Simulation summary

| Formula | Space group | Case | observed | Functional | Remark | Result |
|---|---|---|---|---|---|---|
| ordered Cd$_{0.75}$Mg$_{0.25}$S$_{0.75}$Te$_{0.25}$ | #160 | - | - | PET-OMAD-S (machine-learned potential) | - | elastic stiffness constant C$_{44}$ 14.21 GPa; ν (Hill average) 0.360; polycrystalline longitudinal sound velocity 4.002 km s⁻¹; v$_t$ (polycrystal) 1.870 km s⁻¹; elastic-constant Debye temperature T$_D$ 210.6 K |
| Fe$_2$PtPd | #123 | +2.4% (001) biaxial strain | - | EAM (force field) | - | V/N 12.9 Å³/atom |
| LaAg2 | I4/mmm | - | - | optB88-vdW | - | wavenumber of the lowest-lying optical phonon at the Brillouin zone centre (negative if imaginary) 83.46 cm^-1 |
| HgGa$_2$Se$_2$ | #12 | - | - | evGW@r2SCAN | - | calculated band gap 2.04 eV |
| AuPd$_2$Sn | #156 | - | - | PET-OMat-S (machine-learned potential) | - | wavenumber of the lowest-lying optical phonon at the Brillouin zone centre (negative if imaginary) 44.95 cm^-1 |
| ordered Mg$_{0.5}$Zn$_{0.5}$S | #26 | - | - | WC | doubtful: it includes the strain energy of another functional's geometry | heat of formation -1.13 eV per atom |
| In2GaAsSb2 | Imm2 | - | - | DFT (r2SCAN) | - | lattice parameter a 4.416 Å; b-axis lattice constant 13.33 Å; c lattice constant 6.262 Å; density 5.567 g/cm³; ⟨d$_{NN}$⟩ 2.622 Å |
| AgCuSn | #44 | - | - | DFT-PBEsol | - | V/N 17.3 Å³/atom |
| La$_2$Ni$_3$Sn | #187 | - | - | DFT-PBEsol | - | bulk resistivity × MFP, basal plane 14.61 10⁻¹⁶ Ω m²; ρ$_{0λ}$ along c 28.91 10⁻¹⁶ Ω m²; ν (Hill average) 0.409; polycrystalline longitudinal sound velocity 3.788 km s⁻¹; v$_t$ (polycrystal) 1.486 km s⁻¹; elastic-constant Debye temperature T$_D$ 181.9 K |
| Ti$_3$IrPdIn$_3$ | #174 | - | - | PET-MAD-S 1.6 (machine-learned potential) | - | elastic stiffness constant C$_{44}$ 64.16 GPa; ν (Hill average) 0.300; polycrystalline longitudinal sound velocity 4.613 km s⁻¹; v$_t$ (polycrystal) 2.463 km s⁻¹; elastic-constant Debye temperature T$_D$ 313.2 K |
| ordered BeZn$_2$Se$_2$S$_{0.5}$Te$_{0.5}$ | #1 | - | - | PET-MAD-S 1.6 (machine-learned potential) | - | bulk modulus B$_0$ 63 GPa |
| NaIrS$_2$ | #194 | - | - | DFT-PBEsol | doubtful | average electronic part of the relative permittivity 10.19; long-wavelength refractive index n$_∞$ averaged over polarisation directions 3.192 |
| Be$_4$TeO$_3$ | #38 | - | - | DFT (r2SCAN) | - | median energy of optical transitions 6.720 eV |
| Hf2RuZn | Fm-3m | - | - | hybrid DFT (HSE06) | - | calculated band gap 0.00 eV |
| Cs$_2$PtH$_4$ | #139 | - | - | hybrid DFT (HSE06) | - | calculated minimum direct band gap 3.700 eV |
| AlBN$_2$ | #115 | external pressure of 5 GPa | - | DFT (LDA) | - | V/N 7.8 Å³/atom |
| HgBr$_3$ | #5 | - | - | PET-OMAD-S (machine-learned potential) | doubtful: it relaxed to a cell whose proportions differ from the given one's by over 8%; without LO-TO splitting | maximum zone-center phonon frequency (no LO-TO splitting) 189 cm^-1 |
| Be$_2$Zn$_3$S$_4$Se | #119 | - | - | PBE0+SOC | - | V/N 18.1 Å³/atom |
| ordered Al$_{1.5}$Ga$_{0.5}$CO | #42 | +1.6% strain along [010], no Poisson relaxation | - | DFT (LDA) | - | energy difference ΔE with respect to the unstrained lattice 2.606 meV per atom; uniaxial stress (+ tensile, − compressive) 4.619 GPa |
| epsilon-FeSi-type NiSi | - | -1% (001) biaxial strain | unstrained NiSi (Pnma): volume = 12.09 Å³/atom (diffraction) | MACE-MPA-0 (machine-learned potential) | - | V/N 11.1 Å³/atom |
| TaB$_2$ | #59 | at the lattice parameters of WB$_2$ | - | WC | - | density of states within about 0.2 eV of the Fermi energy 0.494 states/eV per atom |
| RuTi$_2$ | #139 | - | - | DFT (r2SCAN) | without LO-TO splitting | maximum zone-center phonon frequency (no LO-TO splitting) 346 cm^-1 |
| ordered HgS$_{0.75}$Te$_{0.25}$ | #8 | - | - | PET-OMat-S (machine-learned potential) | - | V/N 29.3 Å³/atom |
| Ag2Au | Immm | - | - | DFT-PBEsol | - | calculated band gap 0.00 eV |
| K$_3$In$_2$Cl$_5$ | #139 | - | - | mBEEF | - | hole effective mass (harmonic mean over directions) 0.587 m0 |
| ordered Mg$_{0.4}$Zn$_{0.6}$O | #119 | - | - | MS2 | - | electron effective mass 0.24 m0 |
| RhIr2Al3 | P4/mmm | - | - | DFT (r2SCAN) | - | phonon-limited basal-plane resistivity at 300 K 5.274 uOhm cm; phonon-limited resistivity along the c axis at 300 K 4.947 uOhm cm; electron-phonon interaction constant lambda 0.140; conduction-electron mean free path at 300 K 75.08 nm |
| BaInBi | #156 | - | - | DFT-PBEsol | - | heat of formation -0.61 eV per atom |
| RbTcF$_6$ | #225 | +3% (110) biaxial strain | - | BEEF-vdW | doubtful: the average over energy may be far from the value at the Fermi level itself, and can even change the other way | density of states within about 0.2 eV of the Fermi energy 2.077 states/eV per atom |
| Hf$_2$B$_3$C | #44 | - | - | DFT (r2SCAN) | - | V/N 9.6 Å³/atom |
| RbTe | #55 | - | - | DFT-PBEsol | doubtful | average electronic part of the relative permittivity 6.859; long-wavelength refractive index n$_∞$ averaged over polarisation directions 2.619 |
| ScPdAs | #216 | - | - | hybrid DFT (HSE06) | - | calculated minimum direct band gap 1.057 eV |